B20 NiSi (P213): calculated and measured properties

Bulk modulus. Calculations give 179.7 GPa with DFT-PBE, 217.5 GPa with DFT (LDA), 179.5 GPa with PET-OMat-S (machine-learned potential), 188.4 GPa with MACE-MPA-0 (machine-learned potential), 203.5 GPa with DFT-r2SCAN, 163.7 GPa with PET-MAD-S 1.6 (machine-learned potential), 182.2 GPa with PET-OMAD-S (machine-learned potential), 200.1 GPa with DFT-PBEsol and 150.6 GPa with BLYP. Experiment gives 161 GPa (powder, diamond anvil cell XRD at room temperature).